DFT results

[PBEsol] rhombohedral LiMoO₃ (#167): volumetric mass density = 4.877 g/cm^3, mean NN distance = 1.957 Å, a = 5.154 Å, unit cell dimension c = 13.40 Å, average distance from Li to its 12 nearest neighbors = 2.657 Å
[r2SCAN] Cs3P2Br7Cl2 (Cm): volumetric mass density = 3.844 g/cm^3, mean NN distance = 2.702 Å, a = 13.21 Å, lattice constant b = 7.670 Å, unit cell dimension c = 9.302 Å, lattice angle β of the conventional cell = 90.36 °
[PBEsol] orthorhombic FeNiSi (#63) (remark: not the ground state): volumetric mass density = 7.394 g/cm^3, mean NN distance = 2.345 Å, a = 3.893 Å, lattice constant b = 8.443 Å, unit cell dimension c = 3.898 Å, average distance from Fe to its 14 nearest neighbors = 2.568 Å
[PBE] trigonal Ga₃Al₃As₂PSb₃ (#157): volumetric mass density = 4.430 g/cm^3, mean NN distance = 2.502 Å, a = 7.239 Å, unit cell dimension c = 6.906 Å, average distance from As to its 4 nearest neighbors = 2.540 Å, average distance from P to its 4 nearest neighbors = 2.441 Å
[PBEsol] tetragonal Sc₂Si₃N₄O₃ (#113): volumetric mass density = 3.539 g/cm^3, mean NN distance = 1.756 Å, a = 7.440 Å, unit cell dimension c = 4.716 Å, average distance from Sc to its 9 nearest neighbors = 2.450 Å
[PBEsol] rhombohedral CaAl₂SnO₆ (#148): volumetric mass density = 4.130 g/cm^3, mean NN distance = 1.955 Å, a = 5.082 Å, unit cell dimension c = 16.65 Å, average distance from Al to its 3 nearest neighbors = 1.888 Å
[PBE+D3(BJ)] In4AlGa3S2Se6 (P3m1): volumetric mass density = 4.921 g/cm^3, mean NN distance = 2.536 Å, a = 3.839 Å, unit cell dimension c = 32.60 Å, average distance from Ga to its 4 nearest neighbors = 2.509 Å, average distance from Al to its 4 nearest neighbors = 2.462 Å
[PBEsol] cubic Al₃BN₄ (#215): volumetric mass density = 3.322 g/cm^3, mean NN distance = 1.735 Å, a = 4.196 Å, average distance from B to its 4 nearest neighbors = 1.649 Å, average distance from Al to its 4 nearest neighbors = 1.879 Å
[PBEsol] orthorhombic ordered Sn₀.₅Ge₀.₅ScSbS₄ (#21): volumetric mass density = 4.198 g/cm^3, mean NN distance = 2.586 Å, a = 7.590 Å, lattice constant b = 10.71 Å, unit cell dimension c = 7.605 Å, average distance from Sn to its 6 nearest neighbors = 2.803 Å
[r²SCAN+D3(BJ)] monoclinic HfPt₂S₅Te (#8): volumetric mass density = 7.365 g/cm^3, mean NN distance = 2.435 Å, a = 18.25 Å, lattice constant b = 3.603 Å, unit cell dimension c = 5.879 Å, lattice angle β of the conventional cell = 92.23 °
[PBEsol] rhombohedral ordered La₂Hf₀.₅Ti₁.₅O₇ (#166): volumetric mass density = 6.415 g/cm^3, mean NN distance = 2.063 Å, a = 7.392 Å, unit cell dimension c = 18.08 Å, average distance from Hf to its 6 nearest neighbors = 2.073 Å, average distance from Ti to its 6 nearest neighbors = 1.985 Å
[PBE] monoclinic Cs₂LiSbI₅Br (#6): volumetric mass density = 4.020 g/cm^3, mean NN distance = 3.090 Å, a = 5.905 Å, lattice constant b = 12.94 Å, unit cell dimension c = 5.993 Å, lattice angle β of the conventional cell = 90.17 °
[PBE+D3(BJ)] Bi4Sb4SeS5Te6 (Pm): volumetric mass density = 6.786 g/cm^3, mean NN distance = 2.921 Å, a = 7.183 Å, lattice constant b = 4.147 Å, unit cell dimension c = 19.27 Å, lattice angle β of the conventional cell = 97.17 °
[PBEsol] cubic ordered Ba₀.₇₅Sr₀.₂₅ (#225): volumetric mass density = 3.677 g/cm^3, mean NN distance = 4.185 Å, a = 9.664 Å, average distance from Ba to its 8 nearest neighbors = 4.185 Å, average distance from Sr to its 8 nearest neighbors = 4.185 Å
[PBE] cubic Mg₄Cu₃AuSn₄ (#215): volumetric mass density = 6.316 g/cm^3, mean NN distance = 2.713 Å, a = 6.319 Å, average distance from Cu to its 8 nearest neighbors = 2.719 Å, average distance from Au to its 8 nearest neighbors = 2.792 Å
[r2SCAN] monoclinic Hf₂TaW₂C₅ (#12): volumetric mass density = 14.20 g/cm^3, mean NN distance = 2.193 Å, a = 10.54 Å, lattice constant b = 3.157 Å, unit cell dimension c = 7.817 Å, lattice angle β of the conventional cell = 119.7 °
[PBE] trigonal ordered Si₀.₂₅Ge₀.₇₅O₂ (#143): volumetric mass density = 2.939 g/cm^3, mean NN distance = 1.698 Å, a = 5.172 Å, unit cell dimension c = 9.121 Å, average distance from Si to its 4 nearest neighbors = 1.631 Å, average distance from Ge to its 4 nearest neighbors = 1.755 Å
[PBEsol] orthorhombic ordered Cd₀.₅Zn₀.₅Se₀.₇₅S₀.₂₅ (#42): volumetric mass density = 5.333 g/cm^3, mean NN distance = 2.433 Å, a = 8.129 Å, lattice constant b = 8.176 Å, unit cell dimension c = 11.71 Å, average distance from S to its 4 nearest neighbors = 2.436 Å
[PBE] tetragonal ordered Mo₀.₅W₀.₅O₃ (#99): volumetric mass density = 5.382 g/cm^3, mean NN distance = 1.815 Å, a = 5.314 Å, average distance from W to its 5 nearest neighbors = 1.875 Å, average distance from Mo to its 5 nearest neighbors = 1.865 Å
[PBEsol] cubic ordered Cd₂Sn₀.₅Si₀.₅O₄ (#216): volumetric mass density = 6.685 g/cm^3, mean NN distance = 1.947 Å, a = 8.962 Å, average distance from Sn to its 4 nearest neighbors = 1.966 Å, average distance from Si to its 4 nearest neighbors = 1.682 Å
[PBEsol] rhombohedral Mg₃SeO₆ (#148): volumetric mass density = 4.012 g/cm^3, mean NN distance = 1.876 Å, a = 8.398 Å, unit cell dimension c = 10.08 Å, average distance from Se to its 6 nearest neighbors = 1.809 Å
[r2SCAN] tetragonal ordered Sc₀.₅In₀.₅N (#123): volumetric mass density = 6.471 g/cm^3, mean NN distance = 2.285 Å, average distance from Sc to its 6 nearest neighbors = 2.292 Å, average distance from In to its 6 nearest neighbors = 2.292 Å
[PBE] rhombohedral ZnGeO₃ (#155): volumetric mass density = 6.028 g/cm^3, mean NN distance = 1.951 Å, a = 5.126 Å, unit cell dimension c = 13.51 Å, average distance from Ge to its 6 nearest neighbors = 1.949 Å
[PBE] monoclinic ordered In₀.₅Ga₀.₅P₀.₂₅Sb₀.₇₅ (#5): volumetric mass density = 5.226 g/cm^3, mean NN distance = 2.574 Å, a = 13.85 Å, lattice constant b = 6.266 Å, unit cell dimension c = 6.258 Å, lattice angle β of the conventional cell = 116.4 °
[PBEsol] cubic ordered KBr₀.₂₅Cl₀.₇₅ (#229): volumetric mass density = 2.633 g/cm^3, mean NN distance = 3.274 Å, a = 7.560 Å, average distance from Cl to its 8 nearest neighbors = 3.274 Å, average distance from Br to its 8 nearest neighbors = 3.274 Å
[PBE] monoclinic In₂Ga₄PSb₄As (#6): volumetric mass density = 5.211 g/cm^3, mean NN distance = 2.585 Å, a = 7.569 Å, lattice constant b = 4.359 Å, unit cell dimension c = 10.64 Å, lattice angle β of the conventional cell = 90.16 °
[PBE] SnSi2GeO8 (Pm): volumetric mass density = 5.453 g/cm^3, mean NN distance = 1.850 Å, a = 4.409 Å, lattice constant b = 2.887 Å, unit cell dimension c = 8.983 Å, lattice angle β of the conventional cell = 90.11 °
[PBE] trigonal Sc₂InY₃Al₆N₁₂ (#157): volumetric mass density = 4.085 g/cm^3, mean NN distance = 1.977 Å, a = 5.874 Å, unit cell dimension c = 10.90 Å, average distance from In to its 4 nearest neighbors = 2.142 Å, average distance from Sc to its 4 nearest neighbors = 2.082 Å
[r2SCAN] tetragonal CdB₂H₈ (#102): volumetric mass density = 2.266 g/cm^3, mean NN distance = 1.296 Å, a = 6.008 Å, unit cell dimension c = 5.770 Å, average distance from Cd to its 12 nearest neighbors = 2.336 Å [experiment: a = 5.64, c = 6.33 Å (powder X-ray diffraction)]
[PBE] tetragonal ordered PbZr₀.₅Ti₀.₅O₃ (#107) (remark: doubtful): volumetric mass density = 7.663 g/cm^3, unit cell dimension c = 8.659 Å, average Ti nearest-neighbor distance = 1.803 Å, average Zr nearest-neighbor distance = 1.931 Å
[r2SCAN] monoclinic NbVO₅ (#10): volumetric mass density = 3.500 g/cm^3, a = 5.106 Å, lattice constant b = 3.399 Å, unit cell dimension c = 12.24 Å, lattice angle β of the conventional cell = 91.66 °, average distance from Nb to its 5 nearest neighbors = 1.931 Å
[r2SCAN] tetragonal Ba₂Ti₂S₅O (#139): volumetric mass density = 4.376 g/cm^3, mean NN distance = 2.454 Å, a = 6.953 Å, unit cell dimension c = 8.581 Å, average distance from O to its 2 nearest neighbors = 1.925 Å, average distance from S to its 2 nearest neighbors = 2.448 Å